CoAl6Si2 (P-62m) was studied in DFT (r2SCAN), where its calculated density equals 3.38 g/cc, its E_hull (compound itself excluded from the hull) equals 73 meV atom⁻¹, its cohesive energy equals 4.06 eV/atom and its total density of states (TDOS) at EF equals 0.18 per eV per atom.
ordered ZnGeSb0.5As1.5 (C2) was studied in r2SCAN+rVV10, where its total magnetic moment per atom equals 0.0 μB per atom.
Co5Au3 (Cmmm) was studied in DFT (r2SCAN), where its calculated density equals 13.42 g/cc, its E_hull (compound itself excluded from the hull) equals 184 meV atom⁻¹, its cohesive energy equals 4.05 eV/atom and its total density of states (TDOS) at EF equals 0.47 per eV per atom.
Within r2SCAN+rVV10, K2ZnF4 (I4/mmm) is found to have a calculated band gap of 5.0 eV.
Within r2SCAN+rVV10, the (10-17) surface of As3Te4 (R-3m) is found to have an E_vac − EF of 4.5 eV.
The (10-11) surface of Na2TlGdCl6 (R-3) was studied in DFT (r2SCAN), where its valence band maximum below the vacuum level equals 6.8 eV.
BaSrCaMoO6 (F-43m) was studied in DFT (r2SCAN), where its total magnetic moment per atom equals 0.0 μB per atom.
Cs3LaV2O8 (P-3m1) was studied in DFT (r2SCAN), where its heat of formation equals -2.8 eV/atom.
BaPtCuAl5 (Imm2) was studied in DFT (r2SCAN), where its heat of formation equals -0.6 eV/atom.
Within DFT (r2SCAN), BiAl(BO3)2 (C2) is found to have a r2SCAN high-frequency relative permittivity of 2.97.
Within r2SCAN+rVV10, trigonal GST-225 is found to have a heat of formation of -0.1 eV/atom. In experiments on it, the formation enthalpy is -96.16 kJ/mol (layered tetradymite-like, 298 K, silver-saturated, extrapolated from 455-505 K, EMF of galvanic cells).
Sc2GeTe4 (C2/m) was studied in hybrid DFT (HSE06), where its calculated Eg^dir equals 1.48 eV and its bandgap calculated with spin–orbit coupling (SOC) equals 1.14 eV.
Within DFT (r2SCAN), the neutral N vacancy in Ca3AlN3 (P2_1/c) (μ_N at the N-rich limit) is found to have a defect formation energy of 4.3 eV.
Within HSEsol, cerium(IV) orthosilicate (CeSiO4) (I4_1/amd) is found to have a heat of formation of -3.3 eV/atom. As measured, it has a formation enthalpy of -1972 kJ/mol (powder, 298 K, oxide melt solution calorimetry).
Within DFT (r2SCAN), the (001) surface of Hf5N4 (I4/m) is found to have an adsorption energy of intact H2 (r²SCAN) of -0.19 eV.
CaNiBN (P4/nmm) was studied in DFT (r2SCAN), where its shear modulus equals 81 GPa and its modulus of elasticity equals 204 GPa.
ilmenite-type nickel titanium oxide was studied in r2SCAN+U, where its total magnetic moment per atom equals 0.0 μB per atom. Measurements on NiTiO3 (R-3) find a saturation moment per atom of 0.446 μB (in a saturating field, 1.5 K, pulsed-field magnetisation).
A substitutional As impurity at the Te site in Hg2BeTe3 (Cmc2_1) was studied in a hydrogen-like model (on r2SCAN+rVV10's band mass) (remark: a hydrogen-like estimate), where its acceptor ionisation energy (EA − EV) equals 0.02 eV and its distance of the deepest charge transition level from the closer band edge equals 0.02 eV.
NaTiO(AsO4) (P2_1/c) was studied in r2SCAN+rVV10, where its total magnetic moment per atom equals 0.0 μB per atom.
A (001)-oriented surface of Y3Rh3Ga8 (Immm) was studied in DFT (r2SCAN), where its specific surface energy equals 1.2 J m⁻².
Within DFT (r2SCAN), a (10-12)-oriented surface of Gd2Tl (P6_3/mmc) is found to have a specific surface energy of 1.0 J m⁻².
pyrite ruthenium disulphide (Pa-3) (anion: S) was studied in HSE06+D3, where its hydrolysis energy (forming H2S) equals 1.52 eV per H₂O.
SrNb6O16 (Amm2) was studied in DFT (r2SCAN), where its heat of formation equals -3.0 eV/atom.
ScNi3Ge2 (C2/m) was studied in DFT (r2SCAN) (remark: the magnetic order is undecided), where its maximum local magnetic moment equals 0.23 μB, its saturation magnetisation μ_0M_s equals 0.04 T, its magnitude of the spin polarisation P at the Fermi energy equals 5 % and its E(lowest non-FM order) − E(FM) equals 0.0 meV per magnetic atom.